{"formula": "Cs2BaPaSe4", "sg": "P2/m", "xc": "r²SCAN+rVV10", "calculated minimum direct energy gap [eV]": 0.85, "calculated band-gap energy (incl. SOC) [eV]": 0.69}
{"formula": "CsCuS", "sg": "Pnma", "xc": "r²SCAN+rVV10", "calculated minimum direct energy gap [eV]": 1.61}
{"formula": "trigonal Sc2WO6", "sg": "#150", "xc": "GW (G₀W₀@r²SCAN)", "calculated minimum direct energy gap [eV]": 4.96, "Z_VBM": 0.74, "quasi-particle pole strength at the conduction band bottom": 0.79, "calculated band-gap energy (incl. SOC) [eV]": 4.78, "calculated minimum vertical band gap in the presence of SOC [eV]": 4.89}
{"formula": "Fe2PdBr8", "sg": "C2/m", "xc": "hybrid DFT (HSE06)", "calculated minimum direct energy gap [eV]": 2.40}
{"formula": "monoclinic KAgYCl6", "sg": "#5", "xc": "hybrid DFT (HSE06)", "calculated minimum direct energy gap [eV]": 1.73}
{"formula": "monoclinic BaAg2TiF8", "sg": "#10", "xc": "hybrid DFT (HSE06)", "calculated minimum direct energy gap [eV]": 3.81, "calculated band-gap energy (incl. SOC) [eV]": 3.68}
{"formula": "Cs3NpSe4", "sg": "Cmmm", "xc": "hybrid DFT (HSE06)", "calculated minimum direct energy gap [eV]": 0.97}
{"formula": "cubic Ne", "sg": "#225", "xc": "hybrid DFT (HSE06)", "calculated minimum direct energy gap [eV]": 14.92, "calculated band-gap energy (incl. SOC) [eV]": 14.88, "observed": "Ne (Fm-3m): band gap = 21.58 eV (at an unstated temperature, by optical transmission, on a film)"}
{"formula": "Cd2PbSiAs4", "sg": "I-4", "xc": "hybrid DFT (HSE06)", "calculated minimum direct energy gap [eV]": 0.43, "calculated band-gap energy (incl. SOC) [eV]": 0.30, "calculated minimum vertical band gap in the presence of SOC [eV]": 0.30}
{"formula": "hexagonal RbNiI3", "sg": "#194", "xc": "hybrid DFT (HSE06)", "calculated minimum direct energy gap [eV]": 2.53, "calculated band-gap energy (incl. SOC) [eV]": 2.42}
{"formula": "Cu5Mn2O10", "sg": "P-1", "xc": "hybrid DFT (HSE06)", "calculated minimum direct energy gap [eV]": 2.80}
{"formula": "orthorhombic CoUSe3", "sg": "#62", "xc": "hybrid DFT (HSE06)", "calculated minimum direct energy gap [eV]": 0.14}
{"formula": "orthorhombic Sr4GaTaO8", "sg": "#65", "xc": "GW (G₀W₀@r²SCAN)", "calculated minimum direct energy gap [eV]": 6.17, "Z_VBM": 0.76, "quasi-particle pole strength at the conduction band bottom": 0.82, "calculated band-gap energy (incl. SOC) [eV]": 5.93, "calculated minimum vertical band gap in the presence of SOC [eV]": 6.14}
{"formula": "tetragonal AgHg2GaTe4", "sg": "#121", "xc": "GW (G₀W₀@HSE06)", "calculated minimum direct energy gap [eV]": 0.76, "Z_VBM": 0.75, "quasi-particle pole strength at the conduction band bottom": 0.77}
{"formula": "C11H12Cl4CuN2", "sg": "C2/c", "xc": "hybrid DFT (HSE06)", "calculated minimum direct energy gap [eV]": 3.16}
{"formula": "monoclinic BaPb2GeCl8", "sg": "#10", "xc": "hybrid DFT (HSE06)", "calculated minimum direct energy gap [eV]": 4.37, "calculated band-gap energy (incl. SOC) [eV]": 3.77, "calculated minimum vertical band gap in the presence of SOC [eV]": 3.86}
{"formula": "rhombohedral RbLi2AsI6", "sg": "#148", "xc": "hybrid DFT (HSE06)", "calculated minimum direct energy gap [eV]": 3.40, "calculated band-gap energy (incl. SOC) [eV]": 3.11, "calculated minimum vertical band gap in the presence of SOC [eV]": 3.17}
{"formula": "Zn3V2TeO10", "sg": "P21/c", "xc": "hybrid DFT (HSE06)", "calculated minimum direct energy gap [eV]": 4.27, "calculated band-gap energy (incl. SOC) [eV]": 4.26, "calculated minimum vertical band gap in the presence of SOC [eV]": 4.26, "observed": "Zn3V2TeO10 (monoclinic): band gap = 2.96 eV"}
{"formula": "PbEuI4", "sg": "C2/m", "xc": "hybrid DFT (HSE06)", "calculated minimum direct energy gap [eV]": 2.61}
{"formula": "monoclinic MnScBr6", "sg": "#12", "xc": "hybrid DFT (HSE06)", "calculated minimum direct energy gap [eV]": 0.88}
{"formula": "trigonal LaMnCrO6", "sg": "#163", "xc": "hybrid DFT (HSE06)", "calculated minimum direct energy gap [eV]": 2.15}
{"formula": "monoclinic C3H3F3N4", "sg": "#14", "xc": "hybrid DFT (HSE06)", "calculated minimum direct energy gap [eV]": 5.42, "calculated band-gap energy (incl. SOC) [eV]": 5.42}
{"formula": "orthorhombic ordered Hg0.5Zn0.5S", "sg": "#33", "xc": "hybrid DFT (HSE06)", "calculated minimum direct energy gap [eV]": 1.72, "calculated band-gap energy (incl. SOC) [eV]": 1.71, "calculated minimum vertical band gap in the presence of SOC [eV]": 1.71}
{"formula": "orthorhombic LaZn3P3", "sg": "#62", "xc": "hybrid DFT (HSE06)", "calculated minimum direct energy gap [eV]": 0.73, "calculated band-gap energy (incl. SOC) [eV]": 0.54, "observed": "LaZn3P3 (hexagonal ScAl3C3-type, P63/mmc): band gap = 0.4 eV (powder, UV-Vis diffuse reflectance)"}